DFT results

[PBEsol] Cr3N2 (R-3m) (remark: doubtful): atomic volume = 9.1 A^3/atom
[PBEsol] HgMn3STe3 (Amm2) (remark: not the ground state): atomic volume = 28.7 A^3/atom
[PET-OMat-S (machine-learned potential)] Rb3KI4 (Cmmm): atomic volume = 51.0 A^3/atom
[HSEsol+SOC] InGa2BAsP3 (Cm): atomic volume = 19.3 A^3/atom
[r2SCAN] TaNb5V4 (Amm2): atomic volume = 16.2 A^3/atom
[r2SCAN] HgSe (P3221), -0.75% uniaxial strain along [1-100]: atomic volume = 27.7 A^3/atom; vs lab value: unstrained HgSe (F-43m): volume 28.15 Å³/atom (diffraction)
[PBEsol] CsKRbLaI6 (R3): atomic volume = 52.5 A^3/atom
[LDA] ordered In0.5Ga0.5S (C2/c): atomic volume = 22.1 A^3/atom
[PBEsol] Na4OBrI (I4mm): atomic volume = 22.9 A^3/atom
[vdW-DF3-opt2] MgSn3 (Pm-3m): atomic volume = 25.7 A^3/atom
[HSE06] Cu3Au-type Pd3Sn: atomic volume = 16.1 A^3/atom; vs lab value: volume 15.71 Å³/atom (diffraction)
[LDA] RbGaGeCl6 (P312): atomic volume = 27.9 A^3/atom
[vdW-DF-cx] KAgF2 (P63/mmc), (11-20)-plane biaxial strain: -3%: atomic volume = 16.3 A^3/atom
[optB88-vdW] rock-salt calcium selenide: atomic volume = 26.1 A^3/atom
[r2SCAN] GaAlB2P4 (Amm2), (001)-plane biaxial strain: -2%: atomic volume = 15.3 A^3/atom
[r2SCAN] ordered Mg0.5Zn0.5O (R3m), (10-10)-plane biaxial strain: +2.4%: atomic volume = 12.1 A^3/atom
[PBEsol] MoAlSb (I4mm): atomic volume = 16.8 A^3/atom
[HSE12s] ordered Ba0.5Sr0.5F (R-3m), (0001)-plane biaxial strain: +3%: atomic volume = 29.5 A^3/atom
[PBEsol] Sr2Ca (R-3m): atomic volume = 48.0 A^3/atom
[LAK] lead diselenide (I4/mcm): atomic volume = 29.0 A^3/atom
[SevenNet-l3i5 (machine-learned potential)] Ti5TaN6 (P-3m1): atomic volume = 9.8 A^3/atom
[vdW-DF-C09] Ba4Zr3O10 (I4/mmm): atomic volume = 15.5 A^3/atom
[AM05] MgCd2Hg2Te5 (R3m): atomic volume = 34.7 A^3/atom
[PET-OMat-S+D3(BJ) (machine-learned potential)] 2H-tungsten diselenide (P63/mmc), pressure: 1 GPa: atomic volume = 19.6 A^3/atom; vs lab value: WSe2 (P63/mmc) at ambient pressure: volume 20.15 Å³/atom (diffraction)
[HSE06] ordered Sr0.25Ca0.75Ge (Cm), under uniaxial strain of -1% in the [100] direction: atomic volume = 25.8 A^3/atom
[HSE06] Mg2AgZn2Hg (C2/m), +0.75% biaxial strain in the (001) plane: atomic volume = 18.8 A^3/atom
[PET-OMAD-S (machine-learned potential)] Bi2Ti4O11 (C2/m), -0.5% uniaxial strain along [010]: atomic volume = 12.1 A^3/atom; vs lab value: unstrained Bi2Ti4O11 (C2/m): volume 12.24 Å³/atom (diffraction)
[HSE06] Cs4SnPb3Sb4 (P3m1): atomic volume = 43.0 A^3/atom
[PBEsol] Fe2CoNi5 (P2/m): atomic volume = 10.6 A^3/atom
[r2SCAN] Ca3Zn2P4 (C2/m): atomic volume = 20.3 A^3/atom
[r2SCAN] MgZn2O3 (I-4m2), (001)-plane biaxial strain: -1%: atomic volume = 11.8 A^3/atom
[r2SCAN] TiPd2 (I4/mmm), under uniaxial strain of -3% in the [001] direction: atomic volume = 15.1 A^3/atom